Computed values

1. cubic Hf3N4 (I-43d), +3% uniaxial strain along [110]: r²SCAN lowest zone-centre optic mode frequency (negative when imaginary) 85.30 cm^-1, mean electronic dielectric constant ε$_{∞}$ 10.01, direction-averaged n(0) 3.164
2. calcia (CaO), uniaxial strain ε = -3% along [110]: HSE06 computed minimum vertical band gap 5.581 eV [experimental value: unstrained CaO (NaCl structure, Fm-3m): smallest direct gap 6.88 eV (2 K, at X)]
3. Cd$_{3}$ScLuLa (I4/mmm, tetragonal), same cell size and shape as LaLuScAg$_{3}$: HSE06 DOS within ~0.4 eV of E$_{F}$ 0.693 states/eV per atom
4. BaNb2O6 (C2/m): SOGGA average volume per atom 15.3 A^3/atom [experimental value: BaNb2O6 (P21/c): volume 13.86 Å³/atom (diffraction)]
5. BiLa$_{3}$O$_{3}$ (C2/m, monoclinic): SevenNet-l3i5+D3(BJ) (machine-learned potential) average volume per atom 22.4 A^3/atom
6. Hf$_{3}$Si (Pm$\bar{3}$m, cubic): PBEsol average volume per atom 18.8 A^3/atom
7. Sr2NaO2Br (R-3m): r²SCAN (remark: without LO-TO splitting) ω$_{max}$(Γ) 461 cm^-1
8. B1 calcium monoselenide, uniaxial strain ε = +1% along [111]: DD-RSH-CAM computed energy band gap 3.54 eV [experimental value: unstrained CaSe (NaCl type, Fm-3m): band gap 3.85 eV (single crystal, 2 K, indirect, X conduction band to Gamma valence band)]